With HISS, we obtain for quaternary Heusler MnCoNiSn (F-43m) ((001) in-plane biaxial strain of -0.5%) a cell volume per atom of 14.1 Å³/atom. Calculations on BaAuSn3 (I4mm) with DFT (PBEsol) yield a cell volume per atom of 27.8 Å³/atom. Experiment gives it a volume of 27.75 Å³/atom (293 K, diffraction). Calculations on Ba2Au2In (Immm) with DFT (r2SCAN) yield an intrinsic resistivity at 300 K of 51.6 μΩ-cm. Calculations on rhombohedral NaFeSe$_3$ (R-3) with hybrid DFT (HSE06) yield a magnetic moment of 0.01 Bohr magnetons per atom. Calculations on SrCaSn2O6 (Amm2) with DFT (PBEsol) yield a cell volume per atom of 12.7 Å³/atom. With DFT (r2SCAN), we obtain for rhombohedral FeAuF$_6$ (R-3) a lattice parameter c of 14.08 angstrom, a mass density of 5.584 g cm⁻³ and a mean nearest-neighbour (NN) spacing of 1.936 angstrom. With DFT (r2SCAN), we obtain for RuGaGe (F-43m) an E$_{form}$ of -0.07 eV atom⁻¹. Calculations on monoclinic Pd$_4$Ag (C2/m) with hybrid DFT (HSE06) yield an electronic density of states near the Fermi level (within about 0.4 eV) of 1.007 states/eV per atom. Calculations on monoclinic AlGa$_3$N$_3$P (Cm) with SevenNet-0 (machine-learned potential) yield a cell volume per atom of 13.6 Å³/atom. Calculations on tetragonal Ti$_2$Pt$_2$Ni$_2$InAl (P-4m2) with r2SCAN+SOC yield an electronic density of states near the Fermi level (within about 0.2 eV) of 0.754 states/eV per atom. Calculations on rhombohedral InGa$_5$B$_2$Sb$_8$ (R3m) with TM yield a calculated band gap of 0.00 eV. With PET-OMat-S (machine-learned potential), we obtain for 4H-ZnS (P6$_3$mc) (uniaxial strain ε = -1.2% along [11-20]) an E$_{strain}$ of 0.837 meV per atom and a uniaxial stress (tension positive) of -1.124 GPa. Calculations on rhombohedral AlPtS$_2$ (R-3m) with PET-OMAD-S (machine-learned potential) yield a second-order elastic constant C$_{44}$ of 8.14 GPa, a Poisson's ratio ν$_H$ in the Hill approximation of 0.395, a longitudinal wave speed c$_L$ in a polycrystal of 4.254 km s⁻¹, a S-wave velocity of the polycrystalline material of 1.772 km s⁻¹ and an elastic-constant Debye temperature T$_D$ of 229.8 K. With DFT (r2SCAN), we obtain for monoclinic CuGaTeSe (Cc) a cell volume per atom of 24.5 Å³/atom. With revTPSS, we obtain for orthorhombic Zr$_3$PbO$_8$ (C222) (remark: doubtful) a harmonic mean of the directional hole effective masses of 3.078 m_0. With DFT (r2SCAN), we obtain for rhombohedral Na$_3$LuCl$_6$ (R3) a lowest zone-centre optic mode frequency (negative when imaginary) of 79.20 cm-1. Calculations on tetragonal Nb$_4$W (I4/m) ((001) in-plane biaxial strain of +1.5%) with DFT (PBEsol) (remark: without LO-TO splitting) yield a highest optical phonon frequency at Γ of 222 cm-1. Calculations on cubic Cr$_3$Al (Fm-3m) (lattice fixed to that of Co$_3$Al) with DFT (PBEsol) yield a calculated band gap of 0.00 eV. Calculations on tetragonal HfPtNi$_2$ (P4/mmm) with hybrid DFT (HSE06) yield a lowest zone-centre optic mode frequency (negative when imaginary) of 106.4 cm-1. With DFT (r2SCAN), we obtain for cubic TiV$_4$W (F-43m) (+2% biaxial (001) strain at constant perpendicular cell length) (remark: without LO-TO splitting) a highest optical phonon frequency at Γ of 359 cm-1. Calculations on monoclinic Pb$_3$SnTe$_4$ (C2/m) with GAM yield an E$_{form}$ of -0.27 eV atom⁻¹. Calculations on C40 VSi2 (P6222) with DFT (PBEsol) yield a cell volume per atom of 12.4 Å³/atom. When it is measured, the volume is 12.82 Å³/atom (diffraction). Calculations on monoclinic BiInSb$_2$S$_6$ (Cm) (at a pressure of 4 GPa) with vdW-DF3-opt1 yield a cell volume per atom of 22.1 Å³/atom. Calculations on c-BN (under +4.5% shear between [110] and [001]) with PBEsol+D3 yield an E$_{strain}$ of 17.30 meV per atom and a shear stress component of 20.91 GPa. Calculations on Ra2ZnF6 (P-3m1) with hybrid DFT (HSE06) yield a cell volume per atom of 15.7 Å³/atom. Calculations on Ru4Al3In9 (P1) with r2SCAN+D3(BJ)-ATM yield a cell volume per atom of 20.8 Å³/atom. With DFT (r2SCAN), we obtain for Ti5Ta (P-62m) a lowest zone-centre optic mode frequency (negative when imaginary) of 82.27 cm-1. Calculations on β-PbO2 (P42/mnm) with DFT (PBEsol) (remark: without LO-TO splitting) yield a highest optical phonon frequency at Γ of 615 cm-1. In experiments on it, the highest zone-centre phonon is 653 cm⁻¹ (Raman). Calculations on orthorhombic VPd$_3$Au$_2$ (Cmmm) with optB86b-vdW (remark: not the ground state) yield an electronic density of states near the Fermi level (within about 0.2 eV) of 0.954 states/eV per atom, a spin polarization P close to the Fermi level of 49.71 % and a maximum spin magnetic moment on a single atom of 1.491 μ_B. With hybrid DFT (HSE06), we obtain for orthorhombic Sc$_4$GaAlN$_6$ (Amm2) a mass density of 4.710 g cm⁻³, a mean nearest-neighbour (NN) spacing of 2.127 angstrom, an a of 4.409 angstrom, a unit-cell edge length b of 4.397 angstrom, a lattice parameter c of 13.12 angstrom and an average of the 6 shortest interatomic distances from the Ga site of 2.207 angstrom. Calculations on RbKNa2MgZn3P4 (Cm) with r2SCAN+D4 (remark: doubtful) yield a static relative permittivity of 13.9. With DFT (PBEsol), we obtain for hexagonal Sc$_3$ZnGa$_3$Ge$_2$ (P-62m) an intrinsic resistivity at 300 K of 47.2 μΩ-cm.